Formula  Symmetry  System  experiment  Functional  Remark  Result
Ba₂₄CrSn₇O₄₀ (barium chromium tin oxide)  I4̄, tetragonal  -  -  r²SCAN  -  average volume per atom 19 Å3/atom
YSeF  P2₁/m, monoclinic  -  -  r2SCAN+rVV10  -  net magnetization 0.0 μ_B/atom
intermetallic Fe₃Ni₃Pt₂  Pmmm, orthorhombic  (111) face  -  r²SCAN  -  γ_surf 2.2 J/m²
Hf2CuSi4  Cmcm  -  -  GGA-PBEsol  -  compression modulus 144 GPa
Zr₃As (zirconium arsenide)  P4₂/n, tetragonal  (110) face  -  r²SCAN  -  DFT-r2SCAN adsorption energy of atomic fluorine -2.88 eV
Ba₃Ti₂O₇ (barium titanium oxide)  Fmm2, orthorhombic  -  -  an optimally tuned hybrid with spin-orbit coupling  -  calculated Eg 4.4 eV
cubic pyrochlore Ti₂Bi₂O₇  -  -  band gap 2.8 eV (pyrochlore, approximate)  HSE  -  calculated Eg 3.9 eV
intermetallic VCu₆₃  Fm3̄m, cubic  -  -  r²SCAN  -  compression modulus 162 GPa
K2NiF4-type SnBa₂O₄  -  -  -  r2SCAN+rVV10  -  compression modulus 115 GPa
BiGe3Te6  P-1  -  -  r2SCAN+rVV10  -  average volume per atom 33 Å3/atom
Cd₄BeSe₅ (cadmium beryllium selenide)  I4̄, tetragonal  neutral cadmium monovacancy (VCd)  -  r2SCAN+rVV10  -  vacancy-induced change in total magnetic moment 0.00 Bohr magnetons
TaNbB (tantalum niobium boride)  Cmcm, orthorhombic  -  -  r²SCAN  -  net magnetization 0.0 μ_B/atom
intermetallic Nb₃Ga₂  P4/mbm, tetragonal  (201) face  -  r²SCAN  -  work function Φ 4.5 eV
La₂₄Al₇TiO₄₈ (lanthanum aluminum titanium oxide)  Cm, monoclinic  -  -  HSE  -  average volume per atom 16 Å3/atom
NaAlMo₂O₈ (sodium aluminum molybdenum oxide)  C2/c, monoclinic  -  -  r2SCAN+rVV10  -  vertical energy gap from the conduction band edge to the next band up 0.22 eV; smallest separation ΔE_min to the next band for near-edge hole states 0.00 eV; smallest principal effective mass of holes 4.68 mₑ; largest principal effective mass of holes 8.77 mₑ; absolute VBM offset between spin channels 0.00 eV; energy separation between the highest and second-highest valence bands at the VBM k-point 0.09 eV
Fe₂Co₃Ge (iron cobalt germanide)  P3̄m1, trigonal  -  -  r²SCAN  -  maximum magnetic moment on an individual atom 3.16 Bohr magnetons; μ_0M_s 1.83 T; absolute spin polarisation at the Fermi level 39 %; energy of the lowest non-ferromagnetic order relative to the ferromagnetic state 106 meV per magnetic atom
intermetallic Ba₂Cd  I4/mmm, tetragonal  -  volume 46.23 Å³/atom (diffraction)  r2SCAN+rVV10  -  average volume per atom 46 Å3/atom
T2-Mo₅SiB₂  -  -  volume 12.47 Å³/atom (diffraction)  r²SCAN  -  average volume per atom 13 Å3/atom
intermetallic Ca₂Pd₂Al  C2/c, monoclinic  -  -  r²SCAN  -  average volume per atom 22 Å3/atom
Zn₃Al₂S₆ (zinc aluminum sulfide)  R3, rhombohedral  -  -  r2SCAN+rVV10  -  net magnetization 0.0 μ_B/atom
Sb₂Se₂S  R3̄m, rhombohedral  germanium substituting for antimony (GeSb)  -  a hydrogen-like model (on r2SCAN+rVV10's band mass)  a hydrogen-like estimate  acceptor charge transition level referenced to the VBM 0.00 eV; depth of the deepest CTL from the closest band edge 0.00 eV
ε-Cu3Sb  Pmmn  (001) surface  -  RPBE  -  RPBE ΔE_ads(*S) -0.62 eV
intermetallic TiWCu  P4/nmm, tetragonal  -  -  r²SCAN  -  surface energy for the energetically favored orientation and termination 2.08 J/m²
Mg₂BN₂Br  C2/c, monoclinic  -  -  HSE  -  average volume per atom 15 Å3/atom
hcp Sc  -  (0001) face  Sc (P63/mmc): work function 3.5 eV  r²SCAN  -  work function Φ 3.8 eV
BaPb₃O₄ (barium lead oxide)  P3̄m1, trigonal  -  -  r2SCAN+rVV10  -  average volume per atom 24 Å3/atom
RbCuO2  Cmcm  -  volume 19.50 Å³/atom (diffraction)  r2SCAN+U  -  average volume per atom 19 Å3/atom
AgMg2GaTe4  I-42m  interstitial Li  -  the study of a defect (r2SCAN+rVV10, against HSE06's band edges)  -  defect formation energy for a midgap Fermi level, minimized over the allowed atomic chemical potentials 0.74 eV; energy to form the interstitial from its elemental reservoir at a mid-gap Fermi level -0.92 eV
Fe₃Al₂Si₃ (iron aluminum silicide)  P1̄, triclinic  palladium interstitial (Pdᵢ)  -  the study of a defect (r2SCAN, against HSE06's band edges)  -  defect formation energy for a midgap Fermi level, minimized over the allowed atomic chemical potentials 3.52 eV; energy to form the interstitial from its elemental reservoir at a mid-gap Fermi level 1.90 eV
intermetallic GdPt₂Sn  P6₃/mmc, hexagonal  (101̄3) face, slab: large  -  learned potential, on a structure that it relaxed and DFT didn't  -  ΔE_H* (MLFF energy and relaxation, not DFT-relaxed) -0.58 eV; ΔE_N* (MLFF energy and relaxation, not DFT-relaxed) -0.36 eV; E_ads(H) − E_ads(N) from an MLIP (MLIP-relaxed structure, no DFT relaxation) -0.22 eV
ordered Mg₀.₂₅Zn₀.₇₅O  Cm, monoclinic  gap: HSE06, wavelength: 589, thickness: 500  -  r2SCAN with independent particles and HSE06's gap, at 589 nm  -  refractive index n at 589 nm (below the direct band gap) 1.90; birefringence Δn at 589 nm for a photon energy below the direct gap 0.011
Na₃Ca₂TaO₆ (sodium calcium tantalum oxide)  Fddd, orthorhombic  (010) face  -  r²SCAN  -  γ_surf 0.8 J/m²